First-principles data

| Crystal | Symmetry | System | Functional | Remark | Result | measured |
|---|---|---|---|---|---|---|
| HfZr3O8 | I-42m | Bi substituting for Zr (site 1 of 2), 16.7% Bi | DFT-PBE | - | calculated maximum gap around the Fermi energy 3.064 eV; calculated energy separation between the highest filled and lowest empty states 0.064 eV | - |
| WSSe | P-3m1 | 2D sheet, 1-layer slab | r2SCAN+rVV10 | doubtful | conduction band minimum below the vacuum level 3.3 eV | - |
| 2H-WSe2 | P63/mmc | - | PBE+D3(BJ) | - | lattice parameter a 3.277 Å; c-axis length 12.77 Å | a = 3.277, c = 12.947 Å (X-ray diffraction) |
| ordered CdSe0.5Te0.5(11-20) surface | P3m1 | 6.6 Å thick film | HSEsol | - | calculated bandgap 2.6 eV | - |
| GeBi2Te4 | R-3m | Br-for-Te substitution (3-fold site), on 1 of 16 sublattice sites | SevenNet-0 (machine-learned potential) | doubtful: it includes the strain energy of another functional's geometry | ΔE_sub -0.7 eV | - |
| AlWN2(11-20) surface | P3m1 | 8.9 Å thick film | DFT-r2SCAN | - | WF 3.6 eV | - |
| ordered Mo0.5W0.5Se2 | P-6m2 | neutral Se monovacancy (next to 3 Mo), 24-atom supercell, elemental reference states | DFT (LDA) | doubtful: it includes the strain energy of another functional's geometry | formation energy E_f 3.2 eV | - |
| Sb2Se2Te | R3m | 2D sheet, 1-layer slab | GLLB-SC | - | calculated smallest direct gap 1.551 eV | - |
| Cd2CaAs2(11-20) surface | P-3m1 | 4.4 Å thick film | PET-MAD-S 1.6+D3(BJ) (machine-learned potential) | - | surface energy σ 0.9 J/m² | - |
| ordered In0.5Ga0.5As(11-20) surface | P3m1 | 8.3 Å thick film | DFT-r2SCAN | - | conduction band minimum below the vacuum level 3.8 eV | - |
| ordered AlP0.5As0.5(11-20) surface | R3m | 9.9 Å thick film | DFT-r2SCAN | doubtful: it includes the strain energy of another functional's geometry | surface energy σ 0.9 J/m² | - |
| SnPb4Se5(11-20) surface | R-3m | 4.3 Å thick film | DFT-PBEsol | - | calculated bandgap 1.3 eV | - |
| Fe | - | slab model of the (110) surface, roughly 11 Å in thickness, outermost Fe sites occupied by Ir | DFT (LDA) | doubtful | net magnetic moment μ 0.0 μB/atom | - |
| MoTi3N2 | Imm2 | neutral Ti self-interstitial, -3% equibiaxial strain parallel to (001) ({001} of the underlying tetragonal lattice), 30-atom simulation cell, pure elements as reservoirs | PET-MAD-S 1.6 (machine-learned potential) | - | formation energy E_f 4.0 eV | - |
| FePt | - | slab model of the (110) surface, thickness ≈ 8 Å | DFT-PBEsol | - | near-Fermi-level density of states (DOS, window half-width ≈ 0.2 eV) 1.120 states/eV per atom; spin polarization near EF -51.05 %; highest spin moment of any atom 3.080 Bohr magnetons | - |
| AlN(110) surface | F-43m | 12.4 Å thick film | LAK | - | E_vac − E_VBM 5.9 eV | AlN (P63mc): ionisation energy = 9.5 eV (air-exposed epitaxial film, unchanged after sputter and anneal, synchrotron ARUPS) |
| Ga2In3AsSb4(11-20) surface | R3m | 4.5 Å thick film | DFT-PBE | - | average nearest-neighbor distance 2.664 Å; slab thickness d between the centres of the outermost atoms 3.160 Å; shortest nearest-neighbor distance 2.459 Å | - |
| CdPb4STe4(11-20) surface | R3m | 6.6 Å thick film | DFT-PBEsol | - | calculated smallest direct gap 0.330 eV | - |
| Sr | Im-3m | (001) surface, 7.0 Å film | DFT-PBEsol | - | WF 2.6 eV | Sr (Fm-3m): work function = 2.74 eV (approximate, photoelectric threshold) |
| Ru | Fm-3m | (111) surface, 8.8 Å film | DFT (LDA) | doubtful: it includes the strain energy of another functional's geometry | surface energy σ 3.0 J/m² | - |
| AlGa2PAs2(010) surface | Imm2 | 4.0 Å thick film | DFT-PBE | - | calculated smallest direct gap 1.784 eV | - |
| Al3YN4 | Pmmm | - | PET-OMAD-S (machine-learned potential) | - | volume per atom 10 Å^3/atom | - |
| ordered Cd0.75Hg0.25S | P3m1 | neutral Cd monovacancy (site 2 of 3), 32-atom supercell | PBE+D3 | doubtful: the moment doesn't fit the electron count, so bands are partly filled on this k-mesh | net spin magnetisation per cell 0.883 Bohr magnetons; highest spin moment of any atom 0.180 Bohr magnetons | - |
| TiWO4(010) surface | Cmmm | 3.5 Å thick film | vdW-DF-C09 | - | calculated bandgap 0.0 eV | - |